First-principles data

crystal & symmetry & system & method & volume [Å³ per atom] & measured \\
\hline
anatase TiO$_2$ & I4$_1$/amd & - & r2SCAN meta-GGA & 11.5 & volume = 11.35 Å³/atom (298 K, diffraction) \\
tetragonal MoSiC$_2$ & P-4m2 & at 5 GPa & TPSS & 11.5 & - \\
InAl3AsSb3 & P3m1 & - & SCAN & 29.1 & - \\
monoclinic InSnBa$_2$ & Cm & - & r2SCAN meta-GGA & 47.2 & - \\
alpha-TeO2 & P41212 & -1% uniaxial strain along [001] & DFT-LDA & 13.7 & unstrained TeO2 (P41212): volume = 14.66 Å³/atom (diffraction) \\
tetragonal Fe$_2$Y$_3$B$_2$N$_3$ & I4/mmm & ferromagnetic (101) planes stacked antiferromagnetically & DFT (PBEsol) & 11.7 & - \\
WFe2Ni & P4/mmm & - & r2SCAN meta-GGA & 11.9 & - \\
Hf6ScGaN & P3m1 & - & HSE06 hybrid DFT & 19.7 & - \\
trigonal Zn$_3$SiGe$_2$C$_3$S$_3$ & P31c & - & PET-OMat-S (machine-learned potential) & 15.1 & - \\
Ta2WN3 & P3 & -3% biaxial strain in the (0001) plane & PET-OMAD-S (machine-learned potential) & 10.6 & - \\
Zn2TiO4 & P4122 & - & SevenNet-l3i5 (machine-learned potential) & 11.2 & volume = 10.81 Å³/atom (diffraction) \\
trigonal Nb$_2$WTaS$_8$ & P3m1 & - & r2SCAN+D3(BJ) & 19.1 & - \\
orthorhombic Al$_6$CuNiMo$_2$ & Amm2 & - & DFT (PBEsol) & 14.0 & - \\
trigonal Sn$_2$V$_2$S$_7$Se & P3m1 & - & r2SCAN+rVV10 & 20.9 & - \\
monoclinic AgTi$_4$Hf$_2$Sb & Pm & - & DFT (PBEsol) & 18.0 & - \\
tetragonal PdNi$_{11}$V$_2$Ca$_2$ & I4/mmm & - & DFT (PBEsol) & 12.4 & - \\